Computed values

Q: What does MACE-MPA-0 (machine-learned potential) give for Bi₂PbTe₂Se₂ (P2/m, no. 10) (remark: doubtful: it includes the strain energy of another functional's geometry)?
A: The heat of formation is -0.36 eV atom⁻¹.

Task: estimate the DFT-r2SCAN result for GaNiLa (P6₃/mmc, no. 194).
Answer: heat of formation -0.53 eV atom⁻¹

Task: estimate the BEEF-vdW result for La2YIn3Te6 (C2/m) (remark: doubtful: it includes the strain energy of another functional's geometry).
Answer: heat of formation -1.07 eV atom⁻¹

Q: What does r²SCAN+rVV10 give for Ti₂CSb (R3̄m, no. 166)?
A: The heat of formation is -0.78 eV atom⁻¹.

Task: estimate the DFT-PBEsol result for InAgTe₂ (P2₁, no. 4).
Answer: heat of formation -0.19 eV atom⁻¹
As measured, InAgTe2 (I-42d) has a formation enthalpy of -123 kJ/mol.

Task: estimate the DFT-PBEsol result for Zn₃CdO₄ (I4̄2m, no. 121).
Answer: heat of formation -1.34 eV atom⁻¹

Q: What does MACE-MPA-0 (machine-learned potential) give for Cs2MgI4 (I4/mmm)?
A: The heat of formation is -1.48 eV atom⁻¹.

Task: estimate the BEEF-vdW result for SrPt2ZnGe (I-4m2) (remark: doubtful: it includes the strain energy of another functional's geometry).
Answer: heat of formation -0.67 eV atom⁻¹

Task: estimate the DFT (LDA) result for CuAg₄ (C2/m, no. 12) (remark: doubtful: it includes the strain energy of another functional's geometry).
Answer: heat of formation 0.07 eV atom⁻¹

Q: What does DFT-r2SCAN give for a sheet of PtTeCl2 (P-1) (1 layer) (remark: doubtful: it includes the strain energy of another functional's geometry)?
A: The heat of formation is -0.58 eV atom⁻¹.

Task: estimate the TM result for breyite (CaSiO3) (P-1).
Answer: heat of formation -3.11 eV atom⁻¹
When CaSiO3 (P-1) is measured, the formation enthalpy is -1630 kJ/mol, or -3.3788 eV/atom (wollastonite, 298 K).

Task: estimate the DFT-r2SCAN result for AlIn₅N₄P₂ (P3m1, no. 156).
Answer: heat of formation -0.16 eV atom⁻¹

Q: What does DFT-r2SCAN give for Al₅Pd₂Zr (I4/mmm, no. 139)?
A: The heat of formation is -0.74 eV atom⁻¹.

Q: What does DFT-PBEsol give for Sn₂Ir₆GeB₆ (Fmmm, no. 69)?
A: The heat of formation is -0.12 eV atom⁻¹.

Task: estimate the r²SCAN+D3(BJ)-ATM result for ZrCa₂O₄ (Pbam, no. 55).
Answer: heat of formation -3.54 eV atom⁻¹

Q: What does PET-OMAD-S (machine-learned potential) give for Al₂In₃N₂P₃ (Imm2, no. 44)?
A: The heat of formation is -0.25 eV atom⁻¹.

Q: What does DFT-HSE06 give for AlBN₂ (Pc, no. 7)?
A: The heat of formation is -1.17 eV atom⁻¹.

Q: What does DFT-HSE06 give for GaRh₂Sc₄ (R3̄m, no. 166) (remark: doubtful: it includes the strain energy of another functional's geometry)?
A: The heat of formation is -0.87 eV atom⁻¹.

Q: What does DFT-HSE06 give for MgKSbBr₄Cl₂ (C2, no. 5)?
A: The heat of formation is -1.39 eV atom⁻¹.

Q: What does DFT-HSE06 give for Mo₄W₂TaTi₂ (C2/m, no. 12) (remark: doubtful: it includes the strain energy of another functional's geometry)?
A: The heat of formation is -0.10 eV atom⁻¹.

Q: What does DFT-r2SCAN give for Cs2MnF2Cl4 (I4/mmm)?
A: The heat of formation is -2.18 eV atom⁻¹.

Task: estimate the DFT-r2SCAN result for rutile-type PdF₂.
Answer: heat of formation -1.26 eV atom⁻¹
Measurements on it find a formation enthalpy of -495 kJ/mol (at 298 K, by solution calorimetry).

Task: estimate the DFT-HSE06 result for Ni₂Pd₂Pt₆CoMn (Pm, no. 6) (remark: doubtful: it includes the strain energy of another functional's geometry).
Answer: heat of formation -0.38 eV atom⁻¹

Task: estimate the PET-OMAD-S (machine-learned potential) result for Ba3Au (R-3m).
Answer: heat of formation -0.30 eV atom⁻¹